DFT results

We ran WC on GeSi3 in P3m1 (-0.8% biaxial strain in the (0001) plane) and found that its direction-averaged hole mass mh (harmonic mean) is 0.206 m₀.
When NiAs-type PdTe (under uniaxial strain of -3.6% in the [0001] direction) is calculated with PBEsol, the V/N is 20.8 Å³/atom. In experiments on unstrained PdTe (P63/mmc), the volume is 21.17 Å³/atom (diffraction).
When zinc-blende AlAs in F-43m (at 2 GPa) is calculated with LDA, the conduction-band effective mass is 0.31 m₀. As measured, AlAs (zincblende, F-43m) at ambient pressure has an electron mass of 0.35 m_e (300 K).
When MgZnTe2 in P-4m2, No. 115 (biaxially strained by -3% in the (001) plane) is calculated with LAK, the total energy per atom referenced to zero strain is 11.86 meV atom⁻¹ and the average in-plane normal stress (+ tensile, − compressive) is -1.890 GPa.
We ran mBJ on ZnSiN2 in P3m1, No. 156 (biaxially strained by +1% in the (0001) plane) and found that its conduction-band effective mass is 0.30 m₀.
We ran PBEsol on HgZnSSe in R3m, No. 160 and found that its lowest zone-center optical phonon frequency (negative if imaginary) is 30.82 cm-1.
When hexagonal La2O2S (at a pressure of 4 GPa) is calculated with LDA, the V/N is 18.2 Å³/atom. Experimentally, La2O2S (P-3m1) at ambient pressure has a volume of 19.70 Å³/atom (diffraction).
We ran r²SCAN on ZrMoC in I41md, No. 109 and found that its ρλ along the c-axis is 24.52 10⁻¹⁶ Ω m².